Calculated properties

monoclinic CsLiO2Cl (space group Cm) / SevenNet-0 (machine-learned potential) / atomic volume 25 A^3/atom
cubic LiCu3TiTe4 (space group P-43m) / HISS / atomic volume 25 A^3/atom
half-Heusler YPdSb / r²SCAN / atomic volume 24 A^3/atom
orthorhombic W3VSi4 (space group Pmmm) / GGA-PBEsol / atomic volume 14 A^3/atom
CaCoRuGe2 (space group I-4m2) / r²SCAN / atomic volume 17 A^3/atom
InAl2AsSb2 (space group Cm) / MS0 / atomic volume 29 A^3/atom
triclinic MgGa2S3Te (space group P1) / r²SCAN / atomic volume 25 A^3/atom
hexagonal Hf4GeC2S (space group P-6m2) / LDA / atomic volume 15 A^3/atom
trigonal PbHgSeTe (space group P3m1) / HSE / atomic volume 38 A^3/atom
monoclinic Ba2CaSr3F6 (space group C2/m) / GGA-PBEsol / atomic volume 25 A^3/atom
tetragonal LiCuGa2Se4 (space group I-42m), [100] axis strained uniaxially by +0.5% / r²SCAN / atomic volume 22 A^3/atom
orthorhombic Ca2GeO4 (space group Fddd) / GGA-PBEsol / atomic volume 14 A^3/atom [expt.: Ca2GeO4 (Pnma): volume 14.46 Å³/atom (295 K, diffraction)]
tetragonal ScAlSn (space group I4/mmm) / PET-OMat-S (machine-learned potential) / atomic volume 21 A^3/atom
trigonal SrMgCd2Zn2 (space group P-3m1) / r2SCAN+rVV10 / atomic volume 23 A^3/atom
rhombohedral Sr2RhZn (space group R3m) / LDA / atomic volume 29 A^3/atom
half-Heusler ScPdSb, (001) biaxial strain, ε = +0.5% / LDA / atomic volume 20 A^3/atom
triclinic Ag2CdGeS2TeSe (space group P1) / GGA-PBEsol / atomic volume 25 A^3/atom
monoclinic Mg6TeS5 (space group Cm) / HSE06+D3(BJ) / atomic volume 24 A^3/atom
CdInAsS (space group R3m) / HSE / atomic volume 27 A^3/atom
Zr8HfTiGa2 (space group I4/mmm) / HSE / atomic volume 21 A^3/atom
cotunnite HfO2 (space group Pnma), +2.4% biaxial strain in the (001) plane / GGA-PBEsol / atomic volume 10 A^3/atom [expt.: unstrained HfO2 (P21/c): volume 11.53 Å³/atom (diffraction)]
tetragonal Ga4PSb3 (space group P-4m2) / r2SCAN+D3(BJ)-ATM / atomic volume 26 A^3/atom
hexagonal Ba2Zn2SiPb (space group P-6m2) / N12 / atomic volume 29 A^3/atom
orthorhombic HgZn2SSe2 (space group Imm2) / r2SCAN+D4+SOC / atomic volume 23 A^3/atom